Simulation summary

Task: estimate the HSE06+D3 result for a neutral Te antisite on the I site in BiTeO₃I in P2₁/c, #14 (24-atom host supercell).
Answer: theoretical width of the largest electronic gap close to EF 1.511 eV, theoretical electronic gap between occupied and empty levels 1.367 eV, M_tot per cell 1 μ_B and largest atomic spin magnetic moment 0.597 μ_B

Task: estimate the HSE06+D3(BJ) result for a Pb atom occupying a Te lattice site (6-fold site) in Te₄O₉ in R3̄, #148 (1 of 8 replaced).
Answer: theoretical width of the largest electronic gap close to EF 2.002 eV, theoretical electronic gap between occupied and empty levels 0.353 eV, M_tot per cell 2 μ_B and largest atomic spin magnetic moment 0.215 μ_B

Q: What does LDA give for a Zr atom occupying a Ga lattice site (site 1 of 2) in 3R-gallium selenide (1 of 14 replaced)?
A: The theoretical width of the largest electronic gap close to EF is 0.766 eV and the theoretical electronic gap between occupied and empty levels is 0.000 eV.
In the lab, undoped GaSe (R3m) shows a band gap of 2.0 eV.

Task: estimate the HISS result for a Bi atom occupying a Pb lattice site in PbCdNa₂O₄ in P2/m, #10 (1 of 4 replaced) (remark: doubtful).
Answer: theoretical width of the largest electronic gap close to EF 1.284 eV